Q: What does DFT-HSE06 give for Al3Ga3Sb2PAs3 (Cm) (under uniaxial strain of +3% in the [100] direction, other dimensions fixed)?
A: The computed bandgap is 1.52 eV.

Q: What does DFT (LDA) give for C4H5N3O5 (P-1)?
A: The computed lowest direct bandgap is 2.586 eV.

Q: What does PET-OMat-S (machine-learned potential) give for NiPdScZn (F-43m)?
A: The wavenumber of the lowest-lying optical phonon at the Brillouin zone centre (negative if imaginary) is 113.0 1/cm.

Task: estimate the DFT-r2SCAN result for GaNiAgSc (P63mc).
Answer: atomic volume 16.3 Å3/atom

Q: What does DFT-HSE06 give for Be3MgS3Se (Pmm2)?
A: The formation energy from the elements is -1.16 eV per atom.

Q: What does WC give for triiron nitride (Fe3N) (P6322) (parallel spin configuration)?
A: The largest on-site spin moment is 1.860 μB.
When Fe3N (P6322) is measured, the ordered moment is 2.2 μB (powder, for Fe, 4.2 K, time-of-flight neutron diffraction).

Q: What does DFT-HSE06 give for barium hexafluoronickelate(IV) (BaNiF6) (R-3m) (+4.5% biaxial strain parallel to (0001), zero out-of-plane strain)?
A: The mean distance to the closest neighbouring atom is 1.911 Å, the shortest bond length from Ba to its first coordination sphere is 2.828 Å and the distance from Ba to its farthest first-shell neighbor is 3.017 Å.

Q: What does r2SCAN+D3(BJ) give for Ti2Hf3Se9Te (P3m1) (under uniaxial strain of -4.5% in the [11-20] direction)?
A: The atomic volume is 23.7 Å3/atom.

Q: What does SCAN+rVV10 give for Cr3Al4 (I4/mmm) (-2.4% biaxial strain in the (001) plane)?
A: The N(E) within ~0.2 eV of E_F is 0.323 states/eV per atom, the spin polarization near E_F is -15.86 % and the largest on-site spin moment is 2.232 μB.

Q: What does DFT-r2SCAN give for MnYCsCl6 (P-31m) (remark: doubtful)?
A: The electron band mass is 2.48 m_0.

Q: What does SG4 give for LaCdSrBaTe4 (Imma) (ordered Imma structure with 50% unlike-atom pairs) (remark: doubtful: it includes the strain energy of another functional's geometry)?
A: The formation energy from the elements is -1.23 eV per atom.

Task: estimate the DFT-HSE06 result for Hg2Cd2STe3 (P3m1).
Answer: atomic volume 32.9 Å3/atom

Q: What does DFT-PBEsol give for Cu4AgRu3 (P2/m)?
A: The calculated density is 10.69 g/cm3, the mean distance to the closest neighbouring atom is 2.563 Å, the a-axis length is 5.380 Å, the unit-cell parameter b is 2.611 Å, the cell parameter along the c axis is 7.360 Å and the conventional unit cell angle β is 91.07 degrees.

Q: What does DFT-HSE06 give for Sc4CSb2 (I4/mmm)?
A: The wavenumber of the lowest-lying optical phonon at the Brillouin zone centre (negative if imaginary) is 92.28 1/cm.

Q: What does SevenNet-l3i5 (machine-learned potential) give for NbW2AlC2 (P63/mmc)?
A: The atomic volume is 12.8 Å3/atom.

Q: What does DFT-PBEsol give for KDyTe2 (R-3m) (remark: without LO-TO splitting)?
A: The ω_max(Γ) is 137 1/cm.

Task: estimate the rVV10 result for CH7P7O4 (Pc) (pressure: 3 GPa).
Answer: atomic volume 12.7 Å3/atom

Task: estimate the DFT-PBEsol result for Zn3Cd2S3Se2 (R-3m).
Answer: N(E) within ~0.2 eV of E_F 0.216 states/eV per atom

Q: What does DFT-PBEsol give for In8Al2As8BiSb (Pm)?
A: The formation energy from the elements is -0.16 eV per atom.

Q: What does rev-vdW-DF2 give for ordered GaSe0.5S0.5 (P21/m)?
A: The atomic volume is 23.5 Å3/atom.

Q: What does DFT-r2SCAN give for NiCoP (P4/nmm) (biaxial ε_∥ = -1.5%, (100) plane) (remark: doubtful: the average over energy may be far from the value at the Fermi level itself, and can even change the other way)?
A: The N(E) within ~0.2 eV of E_F is 0.163 states/eV per atom.

Task: estimate the HSE06+D3 result for Zr3Br2Cl4 (P3m1).
Answer: computed lowest direct bandgap 1.980 eV

Q: What does r2SCAN+D3(BJ)-ATM+SOC give for LaAu4Zn3 (P4/mmm) (remark: doubtful: it includes the strain energy of another functional's geometry)?
A: The formation energy from the elements is -0.41 eV per atom.

Task: estimate the BLYP+D3(BJ) result for Cd6S5Se (R3m) (pressure: 1 GPa).
Answer: electron band mass 0.11 m_0

Q: What does DFT-r2SCAN give for AlGa4In3P8 (Pm) (shear strain of +2.25% between the [100] and [010] directions)?
A: The electron band mass is 0.15 m_0.

Q: What does DFT-r2SCAN give for Bi2Ni2Pd2Zr3As2 (Pm) (using the Zr3Pd2Ni2Bi2Sb2 cell parameters) (remark: doubtful: a control may not isolate what it is meant to, or may not be quite as described)?
A: The N(E) within ~0.4 eV of E_F is 0.458 states/eV per atom.

Q: What does rVV10 give for C11H20P2O3 (P1)?
A: The computed lowest direct bandgap is 3.090 eV.

Q: What does rVV10 give for C5H8Te3 (C2/c) (pressure: 4 GPa)?
A: The m_h* (harmonic average over directions) is 0.468 m_0.

Task: estimate the DFT-PBEsol result for SnAuScS3 (Cmcm) (using the YAuSnS3 cell parameters).
Answer: electron band mass 0.37 m_0

Task: estimate the MACE-MPA-0 (machine-learned potential) result for Mg2Ca2SiGe (Cm).
Answer: formation energy from the elements -0.51 eV per atom

Q: What does HSEsol give for Cu2Pt3Ba (P6/mmm)?
A: The N(E) within ~0.2 eV of E_F is 0.212 states/eV per atom, the shear modulus (VRH average) is 68.15 GPa, the modulus of elasticity (Hill average) is 176.8 GPa, the elastic stiffness coefficient c11 is 241.3 GPa, the elastic stiffness coefficient c12 is 102.5 GPa and the elastic stiffness coefficient c13 is 90.52 GPa.

Task: estimate the BEEF-vdW result for PtTiHfS6 (Cm).
Answer: m_h* (harmonic average over directions) 1.122 m_0